Computed values

Q: What does LAK give for ordered ZrSi0.5Ge0.5O4 (I-4m2, tetragonal) (remark: doubtful: it includes the strain energy of another functional's geometry)?
A: The formation energy is -3.16 eV/atom.

Q: What does HSE06 give for D03 Mg3Y (Fm-3m) (remark: doubtful: the k-mesh, or the interpolation on it, may be too coarse)?
A: The density of states within about 0.2 eV of the Fermi level is 0.374 states/eV per atom and the mean Fermi velocity is 7.898 10⁵ m/s.

Task: estimate the r2SCAN+D3(BJ)-ATM result for VNO2F6 (Cmmm, orthorhombic).
Answer: volume 12.4 Å³/atom

Task: estimate the PBEsol result for Mo3W (Pm-3n).
Answer: phonon-limited resistivity at 300 K 19.0 μΩ cm

Task: estimate the rev-vdW-DF2 result for CuNCO (Cmcm).
Answer: bulk modulus 22 GPa

Q: What does rigid-ion Morse (force field) give for Ti2Ba3O7 (I4/mmm, tetragonal)?
A: The elastic constant C44 is 42.98 GPa, the Poisson's ratio (Hill average) is 0.308, the longitudinal speed of sound in a polycrystal is 5.662 km/s, the transverse speed of sound in a polycrystal is 2.982 km/s and the elastic Debye temperature is 409.2 K.

Task: estimate the LDA result for Ga2PdCuSr (I-4m2, tetragonal).
Answer: formation energy -0.51 eV/atom

Q: What does PBEsol give for AlZr4SiN2 (P-6m2, hexagonal) (remark: without LO-TO splitting)?
A: The highest zone-center phonon frequency is 533 cm-1.

Task: estimate the PET-OMat-S (machine-learned potential) result for FeGe2 (I4/mcm) (-0.8% uniaxial strain along [001]).
Answer: lowest optical phonon at the zone centre (negative if imaginary) 135.3 cm⁻¹

Task: estimate the PBEsol result for NbRuZn2 (P4/mmm).
Answer: lowest optical phonon at the zone centre (negative if imaginary) 112.7 cm⁻¹

Task: estimate the PBEsol result for NdTaSbO (P4/nmm).
Answer: spin polarisation near the Fermi level 86.05 % and largest spin moment on one atom 2.842 μB

Q: What does r2SCAN give for ordered BeCdS0.5Te1.5 (Pmm2, orthorhombic)?
A: The hole mass (harmonic mean over directions) is 0.322 m_e.

Q: What does PBEsol give for Co2CsP2 (I4/mmm, tetragonal) (uniaxial strain ∥ [001]: -0.8%)?
A: The density of states within about 0.2 eV of the Fermi level is 0.445 states/eV per atom, the energy relative to the unstrained cell is 0.321 meV/atom and the uniaxial stress, positive in tension is -0.626 GPa.

Task: estimate the r2SCAN result for NaScF4 (P4/mmm, tetragonal).
Answer: volume 11.5 Å³/atom
When NaScF4 (P31) is measured, the volume is 12.50 Å³/atom (293 K, diffraction).

Q: What does LDA give for Ag2BaSiS3Se (P1, triclinic)?
A: The calculated band gap is 0.60 eV.

Task: estimate the HSE06 result for Ti2NbGe6 (C222).
Answer: density of states within about 0.2 eV of the Fermi level 0.271 states/eV per atom